First-principles data

- chalcopyrite CuGaS2 (I-42d), temperature: 300: Boltzmann equation in PBEsol mean lattice thermal conductivity at 300 K by the Boltzmann equation in PBEsol 14.94 W/(m K), lattice thermal conductivity in its worst direction at 300 K by the Boltzmann equation in PBEsol 14.56 W/(m K), ratio of the best direction's lattice thermal conductivity to the worst's at 300 K by the Boltzmann equation in PBEsol 1.08, mean width of the phonons, as a share of their frequency, at 300 K by the Boltzmann equation in PBEsol 1.88 %, share of the lattice thermal conductivity that is tunnelling between modes at 300 K by the Boltzmann equation in PBEsol 1.13 % [observed: thermal conductivity 9.3 W/(m K) (295 K)]
- Ba3MgTl (Cmcm): r2SCAN+rVV10 highest plasma frequency of any direction 2.90 eV
- HgGa2Se3 (P21/m, #11): Boltzmann equation in the hybrid HSE06+D3 (remark: relaxed again to a volume 11% smaller than its try's) mean width of the phonons, as a share of their frequency, at 300 K by the Boltzmann equation in HSE06 9.50 %
- Ta6Mo5Co(001) (Immm, #71): r2SCAN meta-GGA surface energy 2.82 J/m2
- SnSi2O6 (C2/c, #15): Boltzmann equation in r2SCAN share of the lattice thermal conductivity that is tunnelling between modes at 300 K by the Boltzmann equation in r2SCAN 2.41 %, ratio of the best direction's lattice thermal conductivity to the worst's at 300 K by the Boltzmann equation in r2SCAN 1.61, lattice thermal conductivity in its worst direction at 300 K by the Boltzmann equation in r2SCAN 10.16 W/(m K), mean width of the phonons, as a share of their frequency, at 300 K by the Boltzmann equation in r2SCAN 1.18 %, mean lattice thermal conductivity at 300 K by the Boltzmann equation in r2SCAN 12.92 W/(m K), mean lattice thermal conductivity in r2SCAN at 300 K in grains of 20 nm 4.3 W/(m K)
- AgAl3As2Te2 (P-4m2): PBEsol, with the gap widened to HSE06's electronic permittivity with the gap widened to HSE06's 8.1, static permittivity with the gap widened to HSE06's 9.9
- La2Pd2O7 (Fd-3m, #227): r2SCAN+rVV10 density 6.96 g/cm³, energy above competing phases -34 meV/atom, cohesive energy 5.46 eV/atom
- BiAlTeCl4(101) (I-4, #82): r2SCAN meta-GGA surface energy 0.10 J/m2
- ordered ZnTe0.8Se0.2 (P3m1, #156): r2SCAN+rVV10 shear modulus 25 GPa, Young's modulus 65 GPa
- AgAlSnSe4 (I-4, #82): strained cells' stresses (r2SCAN) longitudinal modulus, as AMSET was given it 52 GPa
- LiCuGe (P-6m2), (11-22) surface: r2SCAN meta-GGA work function 4.05 eV
- Cs2Cd3Te4 (Ibam), (123) surface: r2SCAN+rVV10 surface energy 0.31 J/m2